When gamma-Nb$_{4}$N$_{3}$ [I4/mmm, tetragonal] is calculated with PBE, the density of states N(E) averaged over approximately E$_{F}$ ± 0.2 eV is 0.402 states/eV per atom.
We ran PBEsol on AgTiCo6C2 [P4/mmm] (on the lattice of MgTiCo6C2) and found that its density of states N(E) averaged over approximately E$_{F}$ ± 0.2 eV is 0.767 states/eV per atom, its spin polarization near E$_{F}$ is -50.65 % and its maximum local spin moment is 0.880 Bohr magnetons.
When rhombohedral Nb$_{4}$C$_{3}$ [R3m, rhombohedral] is calculated with PBEsol, the density of states N(E) averaged over approximately E$_{F}$ ± 0.2 eV is 0.437 states/eV per atom.
When trigonal PtTiSe$_{4}$ [P-3m1, trigonal] (+2% biaxial strain in the (0001) plane, other dimensions held) is calculated with LDA, the density of states N(E) averaged over approximately E$_{F}$ ± 0.2 eV is 0.314 states/eV per atom.
We ran r2SCAN on Sr2CoWO6 [Fm-3m] (at 2 GPa) and found that its density of states N(E) averaged over approximately E$_{F}$ ± 0.2 eV is 0.454 states/eV per atom, its spin polarization near E$_{F}$ is -100 % and its maximum local spin moment is 2.712 Bohr magnetons. In the lab, Sr2CoWO6 (P21/c) at ambient pressure shows an ordered moment of 2.35 μB (powder, for Co, 4 K, neutron diffraction).
When IrRuGe2 [Pmc21] is calculated with TPSS, the density of states N(E) averaged over approximately E$_{F}$ ± 0.2 eV is 0.403 states/eV per atom.
When α-Ta$_{2}$C [P-3m1, trigonal] (at 20 GPa) is calculated with SCAN, the density of states N(E) averaged over approximately E$_{F}$ ± 0.2 eV is 0.216 states/eV per atom.
We ran LDA on trigonal HfTe$_{2}$ [P-3m1, trigonal] and found that its density of states N(E) averaged over approximately E$_{F}$ ± 0.2 eV is 0.310 states/eV per atom and its mean Fermi velocity ⟨v$_{F}$⟩ is 5.627 10⁵ m/s.